DFT results

We ran MACE-MPA-0 (machine-learned potential) on FeCoB2 in P21/m, No. 11 and found that its incompressibility is 267 GPa.
We ran vdW-DF-cx on Mo2PtAg in Pmm2 (-3.6% uniaxial strain along [010]) and found that its density of electronic states g(E) within roughly 0.2 eV on either side of the Fermi level is 0.543 states/eV per atom.
When RhCuAl in Pmmm, No. 47 is calculated with PBE, the density of electronic states g(E) within roughly 0.2 eV on either side of the Fermi level is 0.833 states/eV per atom.
As measured, ZrSiO4 (I41/amd) has a volume of 10.93 Å³/atom (diffraction). When ZrSiO4 in Cmmm, No. 65 is calculated with revTPSS, the average volume per atom is 10.4 Å³ per atom.
When Ga3As2Sb in I-4m2 is calculated with r2SCAN, the incompressibility is 66 GPa.
When CaNiSi2O6 in C2/c is calculated with HSE06, the largest atomic spin magnetic moment is 1.755 μB.
When MoFeIr2B2 in Pmn21 (+2% biaxial strain in the (010) plane, other dimensions held) is calculated with PBEsol, the density of electronic states g(E) within roughly 0.4 eV on either side of the Fermi level is 0.620 states/eV per atom, the spin polarisation in the vicinity of the Fermi level is -8.91 %, the largest atomic spin magnetic moment is 2.317 μB, the energy relative to the unstrained structure is 17.57 meV/atom and the mean biaxial stress (tension positive) is 12.26 GPa.
We ran PBEsol on CoAl in Cm, No. 8 and found that its shortest Co nearest-neighbor distance is 2.399 Å.
We ran rev-vdW-DF2 on WC2 in P6222, No. 180 (remark: doubtful: it includes the strain energy of another functional's geometry) and found that its formation enthalpy is 1.10 eV per atom.
When NbW2MoS8 in Pmm2, No. 25 ((010)-plane biaxial strain: -1%) is calculated with PBE+D3(BJ), the density of electronic states g(E) within roughly 0.4 eV on either side of the Fermi level is 0.232 states/eV per atom, the energy relative to the unstrained structure is 3.150 meV/atom and the mean biaxial stress (tension positive) is -2.861 GPa.
We ran PBEsol on YPt4B in P6/mmm, No. 191 (in the YNi4B lattice) and found that its nearest-neighbor distance averaged over all atoms is 2.218 Å and its average distance from the Pt site to its first coordination shell is 2.238 Å.
We ran r2SCAN on GeSi5 in P3m1, No. 156 and found that its calculated band gap E_g is 0.77 eV.
When ScAlBN3 in P3m1, No. 156 is calculated with PBE, the average volume per atom is 10.4 Å³ per atom.
When LiPtGa2 in Fm-3m, No. 225 is calculated with PBE, the formation enthalpy is -0.61 eV per atom.
When Sn2GeSiO8 in Cmm2 (+3% biaxial strain in the (010) plane) is calculated with MACE-MPA-0 (machine-learned potential), the average volume per atom is 11.1 Å³ per atom.
When PtNiGeSi in Pmn21, No. 31 (shear strain of +1.5% between the [100] and [010] directions) is calculated with LDA (remark: doubtful: it includes the strain energy of another functional's geometry), the energy relative to the unstrained structure is 0.746 meV/atom.
When ScBiAl2O6 in R3, No. 146 is calculated with B3LYP, the calculated band gap E_g is 4.62 eV.
When BaSrHfZrO6 in Pmmm, No. 47 (in the BaCaHfZrO6 lattice) is calculated with GLLB-SC, the calculated smallest direct gap is 6.549 eV.
We ran PET-MAD-S 1.6 (machine-learned potential) on TiSn2Si3O12 in P2 (-1% biaxial strain in the (100) plane) and found that its average volume per atom is 15.0 Å³ per atom.
When WMoN2 in P-6m2, No. 187 is calculated with PET-MAD-S 1.6 (machine-learned potential), the average volume per atom is 10.0 Å³ per atom.
We ran r2SCAN on Ga2PAs in P3m1 (+3% biaxial strain in the (0001) plane) and found that its lattice parameter a is 4.048 Å, its lattice parameter c is 19.02 Å, its theoretical density is 4.528 g cm⁻³, its nearest-neighbor distance averaged over all atoms is 2.407 Å, its shortest Ga–neighbor distance in the first coordination shell is 2.363 Å and its longest Ga–neighbour distance in the first coordination sphere is 2.472 Å.
We ran PBE on FeNiTe2 in P-3m1, No. 164 ((11-20)-plane biaxial strain: -2.4%) and found that its average volume per atom is 18.0 Å³ per atom.
We ran PBE on FeCo6Pt in P4/mmm, No. 123 ((110)-plane biaxial strain: +1.5%) and found that its calculated band gap E_g is 0.00 eV.
When a two-dimensional structure of C (+4.8% equibiaxial in-plane strain) is calculated with PBEsol, the energy relative to the unstrained structure is 140.5 meV/atom and the avg. in-plane σ_2D (tension > 0) is 16.12 N/m.
We ran SevenNet-l3i5 (machine-learned potential) on Nb2CN in R-3m, No. 166 ((0001)-plane biaxial strain: -1.5%) and found that its average volume per atom is 11.1 Å³ per atom.
Measurements on Ta2B (I4/mcm) find a volume of 13.56 Å³/atom (diffraction). We ran PBEsol on Ta2B in P-3m1 and found that its average volume per atom is 14.3 Å³ per atom.
When LaTiTaO6 in P312, No. 149 is calculated with PBEsol (remark: doubtful: it includes the strain energy of another functional's geometry), the formation enthalpy is -3.25 eV per atom.
We ran TASK on GaAl2As3 in I-4m2, No. 119 (+2% axial strain along [001] at fixed cross-section) and found that its conduction-band effective mass is 0.17 mₑ.
We ran rev-vdW-DF2 on CrVS2Se2 in P3m1, No. 156 and found that its average volume per atom is 17.8 Å³ per atom.
We ran PET-OMat-S (machine-learned potential) on VFeCoGe in F-43m, No. 216 (-2.25% [111] uniaxial strain) and found that its energy relative to the unstrained structure is 5.222 meV/atom and its uniaxial stress (tension positive) is -6.367 GPa.
When W3MoSe6Te2 in Pmm2, No. 25 is calculated with GW (G0W0 from PBE), the calculated band gap E_g is 1.08 eV.
When K2NaGaP2 in Ibam, No. 72 (+3% [010] uniaxial strain) is calculated with PBE, the conduction-band effective mass is 0.17 mₑ.